DFT results

| Crystal | Symmetry | System | measured | Functional | Remark | Result |
|---|---|---|---|---|---|---|
| NbWTe2S2 | - | nanosheet | - | DFT-PBEsol | - | vacuum work function 4.96 eV |
| rhombohedral graphite (carbon) | - | nanosheet, 2 ML | C (P63/mmc): work function 4.8 eV (film, 7 layers, Kelvin probe force microscopy in ultra-high vacuum) | r2SCAN+rVV10 | - | vacuum work function 4.33 eV |
| TiVO4 | Pmn21 | - | - | DFT-PBEsol | - | heat of formation -2.72 eV/atom |
| orthorhombic ordered InCl0.5Br0.5 | Amm2, No. 38 | nanosheet, layer count 1 | - | vdW-DF-cx | doubtful | CBM depth below vacuum 2.38 eV |
| InN | F-43m | (110) surface, 3.6 Å film | InN (P63mc): electron affinity 5.7 eV | DFT-PBE | - | CBM depth below vacuum 4.30 eV |
| WMoSe4 | Pmma | - | - | DFT (LDA) | doubtful | conduction-band effective mass 0.67 m₀ |
| RuB2-type osmium diboride | - | (1 0 0) surface, 4.3 Å thick layer | - | DFT-PBE | - | vacuum work function 5.02 eV |
| monoclinic Ti2HfCN2 | Cm, No. 8 | neutral V_N (next to 3 Hf and 3 Ti), (11-20)-oriented, in-plane biaxial strain of -1.5%, supercell size 24 atoms | - | DFT (LDA) | - | density of electronic states g(E) within roughly 0.4 eV on either side of the Fermi level 0.335 states/eV per atom |